Calculated properties

ordered W₀.₇₅Mo₀.₂₅O₃ [P4, tetragonal], (001) in-plane biaxial strain of +1.5%, no out-of-plane cell relaxation; PBE (remark: without LO-TO splitting); top optical phonon 1016 cm⁻¹
β-NiAl, -0.8% isotropic strain within the (111) plane; PBE (remark: without LO-TO splitting); top optical phonon 308 cm⁻¹
tetradymite-type Sb2SeTe2 [R-3m], +3.6% uniaxial strain along [0001]; LDA (remark: without LO-TO splitting); top optical phonon 183 cm⁻¹ [measured: unstrained Sb2SeTe2 (rhombohedral tetradymite-type, R-3m): highest zone-centre phonon 168 cm⁻¹ (300 K, polarised micro-Raman)]
Se [P3₁21, trigonal], (0001) in-plane biaxial strain of +2.4%, no out-of-plane cell relaxation; PBE+D3(BJ) (remark: without LO-TO splitting); top optical phonon 205 cm⁻¹ [measured: unstrained Se (trigonal, P3121): highest zone-centre phonon 29.5 meV (A1 mode, Raman)]
FeTe [Fm-3m]; PBEsol (remark: not the ground state; without LO-TO splitting); top optical phonon 158 cm⁻¹
fluorite-type CoSi₂ [Fm3̄m, cubic], -1.5% isotropic strain within the (111) plane; GFN1-xTB (tight binding) (remark: without LO-TO splitting); top optical phonon 349 cm⁻¹
Sn₃N₄ [I4̄3d, cubic]; PBE (remark: without LO-TO splitting); top optical phonon 681 cm⁻¹
TiTaW₂Mo₄ [P4/mmm, tetragonal]; PBEsol (remark: without LO-TO splitting); top optical phonon 297 cm⁻¹
ScGe₂TaS₆ [Fm3̄m, cubic]; PET-OMAD-S (machine-learned potential) (remark: without LO-TO splitting); top optical phonon 499 cm⁻¹
CoAl₃ [P4/mmm, tetragonal], ε = +2.4% along [100], all other strain components zero; EAM (force field) (remark: without LO-TO splitting); top optical phonon 288 cm⁻¹
AgLiCl₂ [R3̄m, rhombohedral], +0.5% uniaxial deformation along [0001]; PBE+D3 (remark: without LO-TO splitting); top optical phonon 317 cm⁻¹
CuIn [R3̄m, rhombohedral], P = 20 GPa; PBE (remark: without LO-TO splitting); top optical phonon 253 cm⁻¹
PdPt₂Ni₃Si₆ [P4mm, tetragonal]; SevenNet-l3i5 (machine-learned potential) (remark: without LO-TO splitting); top optical phonon 447 cm⁻¹
cubic RuTe₂, (001) in-plane biaxial strain of +3%, no out-of-plane cell relaxation; PET-OMat-S (machine-learned potential) (remark: without LO-TO splitting); top optical phonon 203 cm⁻¹ [measured: unstrained RuTe2 (Pa-3): highest zone-centre phonon 247 cm⁻¹ (single crystal, 80 K, far-infrared reflectance peak)]
rhombohedral Sb [R-3m], +1% biaxial strain in the (0001) plane; PBE+D3 (remark: without LO-TO splitting); top optical phonon 142 cm⁻¹ [measured: Sb (R-3m): highest zone-centre phonon 150 cm⁻¹ (at room temperature, by Raman spectroscopy, on crystalline antimony of 99.999% purity)]
InGaAlP₃ [P3m1, trigonal]; GFN1-xTB (tight binding) (remark: without LO-TO splitting); top optical phonon 379 cm⁻¹
SiO₂ [P3₁21, trigonal]; r2SCAN (remark: without LO-TO splitting); top optical phonon 1163 cm⁻¹ [measured: highest zone-centre phonon 1157 cm⁻¹ (1.5 K, infrared reflectivity fit)]
Mo₆RuNi [Pm3̄, cubic]; PBEsol (remark: without LO-TO splitting); top optical phonon 289 cm⁻¹
ordered Hf₀.₅Zr₀.₅Se₂, free-standing 2D crystal, in-plane strain: +3%, biaxial; optB88-vdW (remark: without LO-TO splitting); top optical phonon 230 cm⁻¹
Ga₂AlN₃ [P3m1, trigonal]; LDA (remark: without LO-TO splitting); top optical phonon 764 cm⁻¹
ThB₁₂ [Fm3̄m, cubic]; r2SCAN (remark: without LO-TO splitting); top optical phonon 959 cm⁻¹
TaMoSe₄, free-standing 2D crystal, uniaxial ΔL/L0 = +3% along the in-plane direction orthogonal to a shortest lattice vector; PBE (remark: without LO-TO splitting); top optical phonon 294 cm⁻¹
AuZn₃ [Pm3̄m, cubic]; PW91 (remark: without LO-TO splitting); top optical phonon 206 cm⁻¹
YPtSb [F-43m], -2% biaxial strain in the (001) plane; PET-OMat-S (machine-learned potential) (remark: without LO-TO splitting); top optical phonon 188 cm⁻¹